First-principles data

Measurements on Ti3Ta (phase not stated) find a band gap of 0 eV (a metal, no gap).
Q: What does SOGGA give for Ti3Ta [Imm2, orthorhombic]?
A: The calculated E_g is 0.00 eV.

Q: What does DFT-LDA give for the (100) surface of YRh2Sn [I4/mmm] (11.1 Å film)?
A: The calculated E_g is 0.00 eV.

Task: estimate the hybrid DFT (HSE06) result for the (010) face of ordered NaCl0.8Br0.2 [C2/m, monoclinic] (d_slab = 6.0 Å).
Answer: calculated E_g 4.98 eV

Q: What does DFT-LDA give for the (010) face of CaMgAuIn [Cmc21, orthorhombic] (d_slab = 10.4 Å)?
A: The calculated E_g is 0.00 eV.

Task: estimate the hybrid DFT (HSE06) result for Rb4Na2BiAs [C2/m].
Answer: calculated E_g 0.48 eV

Task: estimate the evGW0@r2SCAN result for CuAgHgSiS4 [I-4, tetragonal].
Answer: calculated E_g 1.12 eV

Task: estimate the hybrid DFT (HSE06) result for RaCd2P2 [P-3m1, trigonal].
Answer: calculated E_g 1.20 eV

Task: estimate the DFT (PBEsol) result for VIr2Al8 [Immm, orthorhombic].
Answer: calculated E_g 0.00 eV

Q: What does DFT (PBEsol) give for La3Pt2AuIn3 [P-62m, hexagonal]?
A: The calculated E_g is 0.00 eV.

Measurements on bulk Ag2SnTe3 (phase not stated) find a band gap of 0.08 eV (thermal gap, transport).
Q: What does DFT (r2SCAN) give for the (100) surface of Ag2SnTe3 [Cmc21] (6.7 Å film)?
A: The calculated E_g is 0.99 eV.

Task: estimate the hybrid DFT (HSE06) result for the (110) face of Mg2NiCu [Fm-3m, cubic] (d_slab = 4.3 Å).
Answer: calculated E_g 0.00 eV

Task: estimate the DFT (PBEsol) result for the (10-10) face of Sc3PtGa5 [P-62m, hexagonal] (d_slab = 5.7 Å).
Answer: calculated E_g 0.00 eV

Task: estimate the r2SCAN+D3(BJ) result for an atomically thin sheet of In3Ga3SeTe5 [Cm, monoclinic] (1 ML).
Answer: calculated E_g 1.70 eV

Task: estimate the r2SCAN-L result for the (11-20) face of ZrCuAl [P-6m2, hexagonal] (d_slab = 8.4 Å).
Answer: calculated E_g 0.00 eV

Task: estimate the hybrid DFT (HSE06) result for the (100) face of Ta6CrRu [I4/mmm, tetragonal] (d_slab = 4.5 Å).
Answer: calculated E_g 0.00 eV

Task: estimate the DFT (PBEsol) result for the (010) face of Ag2CdGeSe3Te [Cm, monoclinic] (d_slab = 16.8 Å).
Answer: calculated E_g 0.59 eV

Task: estimate the TPSS result for LaScH2I4 [C2/m, monoclinic].
Answer: calculated E_g 2.47 eV

Measurements on GeS (Pnma) find a band gap of 1.6 eV (nanostructure, 60 layers, absorption edge).
Task: estimate the MS2 result for an atomically thin sheet of orthorhombic GeS (2-layer-thick film).
Answer: calculated E_g 1.54 eV

Q: What does hybrid DFT (HSE06) give for IrGe2 [Fm-3m, cubic]?
A: The calculated E_g is 0.00 eV.

Q: What does DFT (PBEsol) give for ordered FeCo2In0.5Ga0.5 [P4/mmm, tetragonal]?
A: The calculated E_g is 0.00 eV.

Q: What does hybrid DFT (HSE06) give for the (10-10) face of V3Mo3Si2 [R32, rhombohedral] (d_slab = 5.8 Å)?
A: The calculated E_g is 0.00 eV.

Q: What does DFT (PBEsol) give for the (10-11) face of Nb6Mn7 [R-3m, rhombohedral] (d_slab = 12.4 Å)?
A: The calculated E_g is 0.00 eV.

Q: What does DFT (PBEsol) give for the (110) face of MnPdAl2 [P4/mmm, tetragonal] (d_slab = 4.0 Å)?
A: The calculated E_g is 0.00 eV.

Task: estimate the hybrid DFT (HSE06) result for the (100) surface of NiAu5 [C2/m] (8.7 Å film).
Answer: calculated E_g 0.00 eV

Task: estimate the hybrid DFT (HSE06) result for Cd3Zn3S4Se2 [C2, monoclinic].
Answer: calculated E_g 2.25 eV

Q: What does MGGAC give for an atomically thin sheet of MgSnAt4 [C2/m, monoclinic] (2-layer-thick film)?
A: The calculated E_g is 2.27 eV.

Task: estimate the r2SCAN+D3(BJ) result for an atomically thin sheet of Bi5SbS2Te7 [Cm, monoclinic] (2-layer-thick film).
Answer: calculated E_g 0.90 eV

Task: estimate the hybrid DFT (HSE06) result for the (010) face of Nb5Cr [Cmmm, orthorhombic] (d_slab = 13.4 Å).
Answer: calculated E_g 0.00 eV

In the lab, bulk BiNbO4 (phase not stated) shows a band gap of 2.6 eV.
Q: What does hybrid DFT (HSE06) give for the (110) face of BiNbO4 [Cmc21, orthorhombic] (d_slab = 3.8 Å)?
A: The calculated E_g is 4.37 eV.

Task: estimate the GW (G₀W₀@r2SCAN) result for the (11-20) face of InAlO3 [R3c, rhombohedral] (d_slab = 7.7 Å).
Answer: calculated E_g 4.18 eV

Q: What does hybrid DFT (HSE06) give for the (100) face of TaV5C4 [C2/m, monoclinic] (d_slab = 6.1 Å)?
A: The calculated E_g is 0.00 eV.

Q: What does DFT (r2SCAN) give for Y2NO [R-3m]?
A: The calculated E_g is 0.00 eV.